First-principles data

Crystal  Symmetry  System  observed  Functional  Remark  Result
BTaO4  F-43m  -  BTaO4 (I41/amd): volume = 8.82 Å³/atom (diffraction)  LDA+U  -  average volume per atom 17.9 Å^3/atom
ZrHf2Se4Te2  P3m1  -  -  r2SCAN+D3(BJ)  -  average volume per atom 27.1 Å^3/atom
MoN2F4  P-1  -1.6% uniaxial strain along [100]  -  r2SCAN+rVV10  -  distance from F to its farthest first-shell neighbor 2.064 angstrom; strain averaged over the two transverse directions 0.511 %
BaAlInO4  P63  -  -  r2SCAN+D3(BJ)  doubtful: it includes the strain energy of another functional's geometry  formation energy per atom -2.67 eV per atom
HfMo3C2N2  P-3m1  on the lattice of NbMo3C2N2  -  DFT-PBEsol  -  near-Fermi-level density of states (DOS, window half-width ≈ 0.2 eV) 0.232 states/eV per atom
VMoSi3Ge  Cm  +4.5% biaxial strain in the (100) plane  -  WC  -  near-Fermi-level density of states (DOS, window half-width ≈ 0.2 eV) 0.388 states/eV per atom
Ti6HfNb2In3  Cmmm  -1.2% biaxial strain in the (001) plane  -  DFT-PBEsol  -  near-Fermi-level density of states (DOS, window half-width ≈ 0.4 eV) 1.155 states/eV per atom; energy difference ΔE with respect to the unstrained lattice 2.423 meV atom⁻¹; mean in-plane stress σ_∥ (positive = tensile) -1.748 GPa
tantalum monosulfide (TaS)  P-6m2  -  -  DFT-r2SCAN  -  average volume per atom 15.4 Å^3/atom
magnesium germanium phosphide (MgGeP2)  I-42d  -  -  DFT-PBEsol  doubtful  one-third of the trace of the high-frequency dielectric tensor 9.747; long-wavelength refractive index n_∞ averaged over polarisation directions 3.122
Pt2Al  Cmc2_1  -  -  DFT-PBEsol  -  average volume per atom 15.0 Å^3/atom
CaPd2PGe  I4mm  -  -  DFT-r2SCAN  -  near-Fermi-level density of states (DOS, window half-width ≈ 0.2 eV) 0.431 states/eV per atom; intraband plasma frequency ω_p (isotropic average) 4.603 eV; basal-plane Drude plasma energy ħω_p 4.040 eV; Drude plasma frequency for light polarized along c 5.560 eV; orientation-averaged ρλ product 14.22 10⁻¹⁶ Ω m²; ρλ figure of merit for basal-plane transport 17.85 10⁻¹⁶ Ω m²
Ag2WTe4  I-42m  -  -  rVV10  -  frequency of the lowest Γ-point optical mode (negative values denote imaginary frequencies) 38.09 cm⁻¹
Sn2Se3Te  P3m1  -  -  rVV10  -  C33 28.38 GPa; C44 7.12 GPa; Hill-averaged Poisson ratio 0.342
MnSnNi10  C2/m  -  -  MACE-MPA-0 (machine-learned potential)  -  shear modulus (VRH average) 77.37 GPa; aggregate Young's modulus Y (VRH) 202.4 GPa; Hill-averaged Poisson ratio 0.308; aggregate compressional wave velocity V_P 5.593 km s⁻¹; shear sound speed (polycrystalline) 2.944 km s⁻¹; θ_D from the mean sound velocity 430.6 K
Ti2AgPdGa2  P-6m2  -  -  DFT-PBEsol  -  frequency of the lowest Γ-point optical mode (negative values denote imaginary frequencies) 83.07 cm⁻¹; ρ_ab (phonon-limited, 300 K) 83.67 μΩ·cm; phonon-induced electrical resistivity in the c direction at 300 K 15.31 μΩ·cm; electron-phonon coupling constant λ 0.533; mean free path l_e of conduction electrons at 300 K 3.045 nm
Rb2AgNbO4  I-42m  -  -  SevenNet-l3i5+D3(BJ) (machine-learned potential)  -  average volume per atom 20.7 Å^3/atom